Simulation summary

[r²SCAN] BaMo6Se8 [R-3]: compression modulus = 55 GPa
[G₀W₀@r2SCAN] Cd2 O7 Sb2 [Fd-3m]: G0W0-corrected r2SCAN minimum direct band gap = 2.91 eV, difference between the direct and fundamental band gaps (G0W0 from r2SCAN) = 0.15 eV
[r2SCAN+rVV10] I3 Rb1 Sr1 [Cmcm]: enthalpy of formation = -1.9 eV atom⁻¹
[the RPA on a reaction (on r2SCAN's orbitals)] H4 Li2 Mg1 [Cmmm], reaction: release_H2: RPA decomposition energy per H2 released = 0.58 eV per molecule
[PBEsol] Co1 Ga1 Mg1 [Imma] (remark: the magnetic order is undecided): largest atomic magnetic moment = 0.94 Bohr magnetons, μ0M = 0.24 T, Fermi-level spin polarization magnitude = 52 %, E(lowest non-FM order) − E(FM) = 2 meV per magnetic atom
[r²SCAN] Fe3 Rh1 [P4/mmm]: magnetic moment = 2.4 μ_B/atom [experimental value: Fe0.75Rh0.25 (alloy): saturation moment per atom 2.39 μB (0 K)]
[r²SCAN] Pt1 Ru1 V2 [Cmmm]: modulus of rigidity = 122 GPa, Young's modulus E = 314 GPa
[r²SCAN] CaNi2O4 [Cmcm] (remark: the magnetic order is undecided): largest atomic magnetic moment = 0.92 Bohr magnetons, μ0M = 0.34 T, Fermi-level spin polarization magnitude = 100 %, E(lowest non-FM order) − E(FM) = 4 meV per magnetic atom
[r²SCAN] Fe2P [P-62m]: calculated energy band gap = 0.0 eV [experimental value: band gap 0 eV (metallic, no gap)]
[r²SCAN] Al4 Co1 Gd1 [Cmcm], (150)-oriented surface: E_vac − EF = 3.9 eV
[diffusion Monte Carlo on cohesion (with LDA's fixed nodes, against r2SCAN+rVV10)] natroxalate (Na2C2O4): DMC correction to the cohesive energy = -0.15 eV atom⁻¹
[r²SCAN] Be1 Ge1 Li2 Se4 [I-4]: mass density = 3.95 g/cm3, formation energy with respect to competing phases = -14 meV atom⁻¹, crystal binding energy relative to isolated atoms = 3.55 eV atom⁻¹
[PET-MAD, by classical dynamics at 300 K] N4 Y1 Zr4 [I4/m], temperature: 1600: coefficient of linear thermal expansion (CLTE) at 300 K from MD simulations using a universal machine-learning potential = 8.3 ppm/K
[a learned potential, quasi-harmonic to first order, on a structure that the potential relaxed and DFT didn't] Ag1 Ga1 Se4 Zn2 [I-42m]: direction-averaged linear CTE at 300 K (MLIP) = 6.7 ppm/K, average coefficient of linear thermal expansion between 300 and 1000 K from a machine-learned interatomic potential = 7.2 ppm/K, Grüneisen parameter γ at 300 K (MLIP) = 0.79, (∂P/∂T)_V at 300 K from a machine-learned interatomic potential = 1.32 MPa/K, αa(300 K) from a machine-learned interatomic potential = 8.8 ppm/K, linear thermal expansion coefficient along the b axis at 300 K from a machine-learned potential = 8.8 ppm/K
[the RPA on a second structure type (on r2SCAN's orbitals)] 2H-AlN: RPA total energy of the NaCl-type polymorph relative to this structure = 149 meV atom⁻¹
[AFQMC on cohesion (against r2SCAN)] As1 F6 K1 Rb2 [Fm-3m]: cohesive energy correction ΔE_coh from AFQMC = 0.00 eV atom⁻¹
[r²SCAN] Fe5Co4Ge [R-3m]: largest atomic magnetic moment = 2.98 Bohr magnetons, μ0M = 2.04 T, Fermi-level spin polarization magnitude = 41 %, E(lowest non-FM order) − E(FM) = 51.3 meV per magnetic atom
[r²SCAN] zinc-blende ZnTe: magnetic moment = 0.0 μ_B/atom
[r2SCAN+rVV10] walstromite (BaCa2Si3O9): cell volume per atom = 13 Å3/atom [experimental value: volume 13.27 Å³/atom (diffraction)]
[r2SCAN+rVV10] Ba1 S3 Te1 [Pnma]: compression modulus = 31 GPa
[r²SCAN] Br4 Ca1 K2 [Pbam]: enthalpy of formation = -2.1 eV atom⁻¹
[r²SCAN] Zn2OSe [I-42d]: compression modulus = 98 GPa
[derived from the RPA on the volume (on r2SCAN's orbitals)] H4 La1 Th1 [I41/amd]: theoretical density from the RPA equilibrium volume = 7.416 g/cm3
[r2SCAN+rVV10] LiBi2Cl7 [P-1]: mass density = 4.01 g/cm3, formation energy with respect to competing phases = 46 meV atom⁻¹, crystal binding energy relative to isolated atoms = 2.95 eV atom⁻¹
[r²SCAN] B6 Mo2 V3 [Cmmm], (101)-oriented surface: E_vac − EF = 4.6 eV
[r²SCAN] F2 O2 U1 [R-3m]: compression modulus = 34 GPa
[HSE06] Ag2 Ge1 Hg1 Se4 [I-42m]: calculated energy band gap = 0.5 eV
[the RPA on a second structure type (on r2SCAN's orbitals)] CuCdP [F-43m]: RPA total energy of the ZrBeSi-type polymorph relative to this structure = -58 meV atom⁻¹
[the RPA on a second structure type (on r2SCAN's orbitals)] Ga2 Ge1 S1 [I-42d]: RPA relative energy of the α-NaFeO2-type phase = 303 meV atom⁻¹, unsigned energy difference vs. the polymorph isostructural with α-NaFeO2 (RPA) = 303 meV atom⁻¹
[r2SCAN+rVV10] K4NaCl5 [R-3m]: calculated energy band gap = 5.7 eV
[r²SCAN] MnCoCuGe2 [P3m1], (10-11) surface: surface energy σ = 1.3 J/m2
[r2SCAN+U] MgV4O10 [P-1]: largest atomic magnetic moment = 0.67 Bohr magnetons, μ0M = 0.00 T, E(lowest non-FM order) − E(FM) = -5 meV per magnetic atom